DFT results

Crystal, Symmetry, Case, experiment, Functional, Result
GaAl2PAs2, #119, "(001)-plane biaxial strain: +3%, cell clamped out of plane", -, GFN1-xTB (tight binding), frequency of the lowest Γ-point optical mode (negative values denote imaginary frequencies) 69.99 1/cm
MoSi2-type AlAu2, #139, -, -, MACE-MPA-0 (machine-learned potential), frequency of the lowest Γ-point optical mode (negative values denote imaginary frequencies) 84.38 1/cm
GeO2, P6222, on the lattice of TiO2, unstrained GeO2 (P42/mnm): electronic permittivity = 4.4 (along c), DFT (PBEsol), "frequency of the lowest Γ-point optical mode (negative values denote imaginary frequencies) 88.15 1/cm; orientationally averaged electronic relative permittivity εr,∞ 3.136"
ZnPtAgGa, #216, -, -, MACE-MPA-0 (machine-learned potential), frequency of the lowest Γ-point optical mode (negative values denote imaginary frequencies) 77.22 1/cm